Calculated properties

* diamond cubic Sn, point defect Ca_Sn, 1 of 32 replaced: vdW-DF-cx D(E) averaged from about 0.4 eV below to about 0.4 eV above E_F 0.252 states/eV per atom
* Cr3Si-type Nb3Al, point defect Y_Nb, 1 of 24 replaced: DFT-r2SCAN D(E) averaged from about 0.4 eV below to about 0.4 eV above E_F 1.104 states/eV per atom
* rock-salt PuBi: HSEsol (remark: not the ground state) D(E) averaged from about 0.4 eV below to about 0.4 eV above E_F 1.404 states/eV per atom, spin polarization P close to the Fermi level 79.58 %, maximum spin magnetic moment on a single atom 5.113 μ_B; vs experiment: ordered moment 0.5 μB (for Pu)
* V3MnIr4 in Cmmm: r2SCAN+rVV10 (remark: doubtful) D(E) averaged from about 0.4 eV below to about 0.4 eV above E_F 0.705 states/eV per atom, spin polarization P close to the Fermi level -23.06 %, maximum spin magnetic moment on a single atom 3.328 μ_B